DFT results

compound  space group  system  method  result  observed
SnPbSe2  P21/m  -  M06-HF  computed minimum direct band gap 5.624 eV  -
ordered Mo0.5W0.5S1.25Te0.75  P3m1  -  HSE06  computed minimum direct band gap 0.879 eV  -
Ga4TaNb3O16  C2  -1.2% uniaxial strain along [001]  evGW0@r2SCAN  computed minimum direct band gap 5.296 eV  -
MgLi2SiSe4  I-42m  -  LDA  computed minimum direct band gap 2.398 eV  -
CuBa2LiAs2  P-6m2  -  HSE06  computed minimum direct band gap 1.154 eV  -
Zn5SnTe6  P3m1  -  HSE06@PBE  computed minimum direct band gap 1.499 eV  -
ordered In0.25Al0.75As0.5P0.5  P3m1  -  revTPSS  computed minimum direct band gap 1.827 eV  -
ZnAlInS2Te2  C2  -  LDA  computed minimum direct band gap 0.829 eV  -
CuAl2SbSe2  I-4m2  -  r2SCAN  computed minimum direct band gap 0.537 eV  -
CdAl2O4  Imma  +3% biaxial strain in the (001) plane  r2SCAN  computed minimum direct band gap 2.553 eV  -
CdGa2S2Se2  P1  -  HSE06  computed minimum direct band gap 2.718 eV; shear modulus (VRH average) 21.98 GPa; VRH-averaged elastic modulus E 55.39 GPa; Hill-averaged Poisson ratio 0.260; polycrystalline longitudinal elastic wave velocity vl 3.864 km s⁻¹; shear sound speed (polycrystalline) 2.200 km s⁻¹  -
InFeRuNb  F-43m  -  HSE12s  computed minimum direct band gap 1.560 eV; shear modulus (VRH average) 126.7 GPa; VRH-averaged elastic modulus E 317.6 GPa; second-order elastic constant C11 350.2 GPa; second-order elastic constant C12 147.2 GPa; second-order elastic constant C44 146.8 GPa  -
C4Cl3CoO4Si  R3  at 3 GPa  rVV10  computed minimum direct band gap 3.522 eV  -
C14H16N2O6  P-1  -  DD-r2SCANH  computed minimum direct band gap 3.450 eV  -
TiRb2ClBr5  I4mm  on the lattice of Rb2ZrClBr5  r2SCAN0  computed minimum direct band gap 3.792 eV; median photon energy of the optical transitions 10.12 eV  -
ordered Si0.5Ge0.5  P-4m2  +1% biaxial strain in the (100) plane  r2SCAN-L  computed minimum direct band gap 0.662 eV  -
WCa2SeO8  P2/c  -  N12-SX  computed minimum direct band gap 5.999 eV  -
CsAgC2  P42/mmc  -  GW (G0W0 from r2SCAN)  computed minimum direct band gap 4.228 eV  -
HfCu2Ba2S5  C2/m  -  r2SCAN+rVV10  computed minimum direct band gap 0.612 eV  -
18R-SnSe2  R-3m  at 2 GPa  HSE06+D3(BJ)  computed minimum direct band gap 1.485 eV  SnSe2 (CdI2 type, P-3m1) at ambient pressure: smallest direct gap = 1.62 eV (single crystal, 300 K, forbidden direct transitions, optical absorption edge)
In5LiS4Se4  P-42m  +2% uniaxial strain along [110], other dimensions held  GLLB-SC  computed minimum direct band gap 2.306 eV  -
TlCsF2  Amm2  on the lattice of RbTlF2  TASK  computed minimum direct band gap 5.065 eV  -
Ga5In2P7  R3m  +1.5% uniaxial strain along [0001]  r2SCAN  computed minimum direct band gap 1.263 eV  -
CdI2-type HfSe2  -  +4.5% uniaxial strain along [1-100]  LDA  computed minimum direct band gap 1.019 eV  unstrained HfSe2 (1T, P-3m1): smallest direct gap = 2.02 eV (reflectivity)